Calculations on WC-type vanadium(III) nitride [P-6m2] with DFT-PBEsol yield a V/N of 8.4 Å^3/atom. When VN (Fm-3m) is measured, the volume is 8.77 Å³/atom (diffraction).

With DFT-PBE, we obtain for MoReS2Te2 [P-6m2] a density of electronic states g(E) within roughly 0.2 eV on either side of the Fermi level of 0.443 states/eV per atom.

Calculations on zirconium(IV) silicate [Cmmm] (at 3 GPa) with DFT-PBEsol yield a unit-cell parameter a of 6.338 angstrom, a lattice parameter b of 6.511 angstrom, a lattice parameter c of 2.944 angstrom, a ρ_calc of 5.011 g/cm3, a mean nearest-neighbor separation of 1.842 angstrom and a mean distance between the zirconium site and the 6 closest atoms of 2.060 angstrom. When ZrSiO4 (zircon, I41/amd) at ambient pressure is measured, the density is 4.669 g/cm³ (at STP).

Calculations on Be2YN2Cl [P-6m2] (-1.6% biaxial strain in the (0001) plane) with DFT-PBE yield a calculated band gap of 0.80 eV.